Calculated properties

rock-salt PbTe (#225), +2% biaxial strain in the (001) plane by GW (G₀W₀@PBEsol) => calculated band gap Eg 1.1 eV [experiment: unstrained PbTe (rock salt, Fm-3m): band gap = 0.31 eV (300 K)]
SiO₂ (#20), +3% uniaxial strain along [001], other dimensions held by HSE06@PBE => calculated band gap Eg 7.4 eV [experiment: unstrained SiO2 (amorphous, fused silica): band gap = 8.7 eV]
TcLiAgCl₆ (#146) by DFT (LDA) => calculated band gap Eg 0.0 eV
Zn2SeTe (R3m), +1.2% biaxial strain in the (0001) plane by DFT-PBEsol => calculated band gap Eg 0.5 eV [experiment: unstrained ZnSe0.5Te0.5 (alloy, F-43m): band gap = 2.12 eV]
HfGeO4 (I41/a) by HSE06@PBE => calculated band gap Eg 6.0 eV
orthorhombic MgSiN₂ (#33) by HSE06@PBE => calculated band gap Eg 5.4 eV [experiment: band gap = 5.6 eV (wurtzite-type superstructure, orthorhombic, powder, X-ray absorption and emission spectroscopy)]
cubic SnCsBr₃, +2.4% biaxial strain in the (001) plane by GW (G₀W₀@PBE) => calculated band gap Eg 1.1 eV
Rb₅PH₂ (#123) by PBE0 => calculated band gap Eg 1.5 eV
ordered ZnS₀.₇₅Se₀.₂₅ (#156), +1% biaxial strain in the (0001) plane by PBE0@PBE => calculated band gap Eg 3.2 eV
ordered Mg₀.₅Zn₀.₅O (#8), Cm order with 56% unlike pairs by PBE0@PBE => calculated band gap Eg 4.4 eV [experiment: Mg0.5Zn0.5O (alloy): band gap = 4.5 eV (film)]
W3MoO12 (Cm) by DFT (LDA) => calculated band gap Eg 1.1 eV
GeSc₄Te₇ (#164) by DFT (LDA) => calculated band gap Eg 0.4 eV
Zn₃S₂Te (#119) by HSEsol => calculated band gap Eg 1.9 eV
ordered Sn₀.₅Ge₀.₅Se₀.₅S₁.₅ (#1), -1.5% uniaxial strain along [001], other dimensions held by r2SCANh => calculated band gap Eg 2.8 eV
ordered Hf₀.₅Zr₀.₅O₂ (#12) by HSE06@PBE => calculated band gap Eg 6.0 eV
Ge₂SiN₄ (#6) by AM05 => calculated band gap Eg 2.9 eV
TiTa2Co9 (P4/mmm), at 5 GPa by WC => calculated band gap Eg 0.0 eV
ZrWO5 (I4mm) by LDA+U => calculated band gap Eg 1.3 eV
MgGeN₂ (#156), at 6 GPa by GW (G₀W₀@PBE) => calculated band gap Eg 1.6 eV [experiment: MgGeN2 (Pna21): band gap = 4.28 eV (film, optical transmittance)]
AgYCs₂F₆ (#225), +4.5% biaxial strain in the (110) plane by AM05 => calculated band gap Eg 3.3 eV
TiCsOSe (#25) by DFT (LDA) => calculated band gap Eg 0.0 eV
MgCd2Se3 (P21), -0.5% uniaxial strain along [010] by DFT (r2SCAN) => calculated band gap Eg 1.8 eV
SnInAg₆ (#25), +0.5% biaxial strain in the (100) plane by DFT-PBE => calculated band gap Eg 0.0 eV
ordered Hf₀.₅Ti₀.₅Si₂ (#22) by optB86b-vdW => calculated band gap Eg 0.0 eV